## Rb2CeO3 (C2/m)
hybrid DFT (HSE06) results
average volume per atom: 19.1 Å^3/atom

## NaNi₄H₈ (I4̄m2)
DFT (r2SCAN) results
average volume per atom: 8.2 Å^3/atom

## LaNiSb (F4̄3m)
DFT (r2SCAN) results
average volume per atom: 24.0 Å^3/atom

## DyCuAl (P6̄2m)
DFT (r2SCAN) results
average volume per atom: 18.8 Å^3/atom

## strontium nitride iodide (R3̄m)
DFT (r2SCAN) results
average volume per atom: 27.0 Å^3/atom
measured: volume 26.69 Å³/atom (150 K, diffraction)

## (SeOF₃)(AsF₆) (Pnma)
r2SCAN+rVV10 results
average volume per atom: 13.3 Å^3/atom

## ZnBe2Se3 (Cc)
DFT (r2SCAN) results
average volume per atom: 18.9 Å^3/atom

## Rb₂NaAlO₃ (P1̄)
r2SCAN+rVV10 results
average volume per atom: 16.9 Å^3/atom